Computed values

Hg2SSe (P4/mmm, #123) / MACE-MPA-0 (machine-learned potential) (remark: doubtful: it includes the strain energy of another functional's geometry) / energy difference ΔE with respect to the Amm2 phase -62.74 meV per atom
SrTiO3 (strontium titanium oxide) (P63/mmc, #194) / PBEsol (remark: without LO-TO splitting) / highest Γ-point phonon frequency 860 1/cm; vs experimental value: SrTiO3 (cubic perovskite, Pm-3m): highest zone-centre phonon 546.1 cm⁻¹ (single crystal, 300 K, FTIR reflectivity)
MoCoSi (F-43m, #216) / PBE / Θ_D (elastic) 467.2 K
V2Mo2O11 (R-3m, #166), ε_[0001] = -1%, uniaxial / PBE+D3(BJ) (remark: doubtful) / harmonic average of the effective mass of holes over crystal directions 2.111 m_0
Co3As4O6F6 (I-43m, #217) / PBE+U / maximum local spin moment 2.770 μ_B
Bi2Te2Se, sheet, +0.8% biaxial strain in its plane / PBEsol / CBM effective mass 0.08 m_0
CdSnSTe (P4/mmm) / PET-OMat-S (machine-learned potential) / B_0 48 GPa
SiGe (P3m1, #156) / HSE06 / theoretical band gap E_g 1.07 eV; vs experimental value: Si0.5Ge0.5 (alloy, amorphous): optical gap 1.45 eV (film, hydrogenated a-Si,Ge:H, about 50 at.% Ge, glow discharge, Tauc plot)
Na3SI (R3m, #160) / PBE / theoretical smallest direct gap 2.480 eV
InBAsSb (R3m, #160) / r2SCAN / mean Fermi speed 10.05 10⁵ m/s
Zn2SSe (R3m, #160) / PBE / energy difference ΔE with respect to the P63mc phase -1.73 meV per atom
Ag3Al4 (Amm2) / PET-MAD-S 1.6 (machine-learned potential) / lowest ω_opt(Γ) (< 0 if imaginary) -53.55 1/cm
rosiaite-type strontium metaantimonate, ε_[0001] = -3%, uniaxial / PBE+D3(BJ) / theoretical smallest direct gap 2.483 eV
SbO2 (antimony(III,V) oxide) (P42/mnm, #136) / MS2 / N(E) within ~0.2 eV of E_F 0.298 states/eV per atom
Ca2MgOsO6 (Fm-3m) / PBE / total magnetic moment per atom 0.19 μ_B/atom
NaTiSi2O6 pyroxene (C2/c, #15), ε_[100] = +1.5%, uniaxial / SCAN / maximum local spin moment 0.857 μ_B
KBiHf2O6 (P4/mmm, #123) / PBEsol / V/N 13.6 Å³/atom
B2 cobalt aluminide (Pm-3m, #221), +0.5% equibiaxial strain in (110) / PBE / V/N 11.7 Å³/atom
Sn4GeSeTe4 (R3m, #160), +1.2% equibiaxial strain in (0001) / PET-OMAD-S (machine-learned potential) / V/N 29.2 Å³/atom
BiRuTi2O6 (R3) / r2SCAN (remark: doubtful: it includes the strain energy of another functional's geometry) / formation enthalpy -2.12 eV per atom
Bi2ScFeO6 (R3, #146), +3% equibiaxial strain in (11-20) / PBEsol / unit cell dimension c 14.49 Å / ρ_calc 7.622 g/cm³ / mean nearest-neighbour distance 2.050 Å / shortest Sc–neighbor distance in the first coordination shell 2.037 Å / distance from scandium to the furthest atom in its first coordination sphere 2.245 Å / lattice strain Δd/d_0 of the (11-20) planes -2.421 %
epsilon-silver vanadium oxide / PBE+U / maximum local spin moment 0.000 μ_B
SrPd2As2 (I4/mmm, #139), pressure: 4 GPa / r2SCAN / N(E) within ~0.2 eV of E_F 0.360 states/eV per atom
In3GaSe4 (P3m1, #156) / r²SCAN+D3(BJ) / theoretical smallest direct gap 0.734 eV
Si5GeN8 (Pm) / GFN1-xTB (tight binding) / CBM effective mass 0.89 m_0
Sc3AlN4 (C2/m, #12), -2.4% equibiaxial strain in (001) / PET-OMat-S (machine-learned potential) / V/N 10.5 Å³/atom
CoTiAl2 (P4/mmm) / PBE / total magnetic moment per atom 0.02 μ_B/atom
tetragonal thallium monosulfide (I4/mcm, #140) / rSCAN / theoretical smallest direct gap 0.947 eV; vs experimental value: TlS (α-NaFeO2 type, R-3m): optical gap 1.0 eV (normal conditions, approximate, optical absorption)
orthorhombic tridymite (SiO2) (C2221), +0.8% uniaxial strain along [100] / r2SCAN / lowest ω_opt(Γ) (< 0 if imaginary) 49.16 1/cm
GeSi2O6 (C2, #5), ε_[100] = +0.8%, uniaxial / PBEsol / distance from oxygen to the furthest atom in its first coordination sphere 1.745 Å / average transverse strain -0.169 %
Cd3S2Se (I-4m2) / LDA / Voigt–Reuss–Hill shear modulus 17.59 GPa / VRH Young's modulus 48.18 GPa / elastic tensor component C11 91.40 GPa / elastic tensor component C12 38.83 GPa / elastic tensor component C13 54.68 GPa
AlTaC2 (P4/mmm, #123) / MACE-MPA-0 (machine-learned potential) / B_0 221 GPa